First-principles data

* AlIn₃Ga₂Te₄S₄ [Pm, no. 6], neutral tellurium vacancy defect (next to 2 Al, 1 Ga and 1 In), 28-atom cell: r2SCAN+D3(BJ)-ATM (remark: doubtful: the average over energy may be far from the value at the Fermi level itself, and can even change the other way) DOS within ~0.4 eV of EF 0.059 states/eV per atom
* Li₂FeTe₂ [P4̄m2, no. 115]: HSE06 (remark: not the ground state) largest local magnetic moment (spin contribution) 3.593 μ_B
* Ge₂SeTe (010) surface [Cm, no. 8], 8.1 Å film: HSE06 conduction band minimum below the vacuum level 3.9 eV
* RuIr₂NiAl₄ [R3̄m, no. 166], iron replacing aluminum (next to 4 Ir, 1 Ni and 3 Ru), 6.25% Fe: PBEsol a 4.188 angstrom, c 20.44 angstrom, average distance from the dopant site to its 8 nearest neighbors 2.567 angstrom, relative change in volume per atom -0.127 %
* GeSSe [P3m1, no. 156]: PET-OMat-S+D3(BJ) (machine-learned potential) atomic volume 21 Å3/atom
* chalcopyrite magnesium germanium phosphide (110) surface, 4.1 Å film: SevenNet-0 (machine-learned potential) specific surface energy 0.5 J/m²
* LaCoCuSi₂ [I4̄m2, no. 119], nickel replacing cobalt, 1 in 5: PBEsol DOS within ~0.4 eV of EF 0.669 states/eV per atom, spin polarization near the Fermi level -18.15 %, cell spin magnetic moment 2.769 μ_B, largest local magnetic moment (spin contribution) 0.589 μ_B
* WC-type molybdenum monocarbide: WC DOS within ~0.4 eV of EF 0.229 states/eV per atom
* Fe [Fm-3m], (111) surface, 9.8 Å film: MACE-MPA-0 (machine-learned potential) specific surface energy 2.4 J/m²; vs experiment: Fe (Im-3m): mean surface energy 2 J/m² (rounded value)
* Pt₂SSe₂Te (010) surface [Cm, no. 8], 7.6 Å film: PBEsol DOS within ~0.2 eV of EF 0.570 states/eV per atom
* quartz-type germania (0001) surface, 9.6 Å film: r²SCAN (remark: doubtful: it includes the strain energy of another functional's geometry) specific surface energy 0.6 J/m²
* CaY₂Te₂Se₂ [P2/m, no. 10], bismuth replacing selenium, 1 in 8: PBEsol substitution energy E_sub 3.3 eV
* MnTiS2Br2 [Pmm2], sheet, 1 layer: rev-vdW-DF2 net magnetization 0.8 μ_B/atom
* TiMoSeTe3 [P3m1], Br substituting for Se, 1 in 4: rev-vdW-DF2 substitution energy E_sub 0.4 eV
* Ga₂TeSe [P6₃mc, no. 186], ultrathin sheet, 3 layers: rev-vdW-DF2 calculated direct band gap 0.543 eV; vs experiment: GaTe0.5Se0.5 (alloy, monoclinic, C2/m): band gap 1.8 eV (nanostructure, photoluminescence)
* IrCo4 [C2/m], (100) surface, 10.9 Å film: PBE net magnetization 1.4 μ_B/atom